Crystal  Symmetry  System  Functional  Remark  Result  experiment
WMoS2Se2  P-6m2, hexagonal  -  PBE+D3(BJ)  -  electron effective mass 0.64 m_0  -
MoWSSe3  Cm, monoclinic  -  PBE+D3(BJ)  -  shortest Se nearest-neighbour distance 2.524 Å; maximum distance from Se to its first-shell neighbors 2.538 Å  -
BaGeCl4  P4/nmm, tetragonal  -  optB88-vdW  -  E_f -1.96 eV atom⁻¹  -
LiAsF6  R-3, rhombohedral  biaxial ε∥ = -1.6%, (0001) plane  r2SCAN  doubtful: two programs disagree under PBEsol  length of lattice vector a 4.810 Å  unstrained LiAsF6 (R-3): a = 5.016, c = 13.028 Å (powder XRD)
Sr2H3I  P-3m1, trigonal  -1% strain applied along the [1-100] axis  PBE  -  hole effective mass (harmonic mean over directions) 0.331 m_0; strain-induced change in total energy 0.335 meV per atom; stress along the uniaxial loading direction (positive for tension) -0.489 GPa  -
AlGaMgO4  Imma, orthorhombic  biaxial ε∥ = -1.5%, (001) plane  AM05  doubtful  hole effective mass (harmonic mean over directions) 1.918 m_0  -
SiGe  P3m1  at 1 GPa  GW (G0W0@PBE)  -  calculated Eg 0.85 eV  Si0.5Ge0.5 (alloy, amorphous): optical gap = 1.43 eV (film, hydrogenated a-Si,Ge:H, about 50 at.% Ge, magnetron sputtered, Tauc plot)
Pt2CoRuSi8  P4mm, tetragonal  -  PBE  -  mean density of states in a window of roughly ±0.4 eV centred on EF 0.294 states/eV per atom  -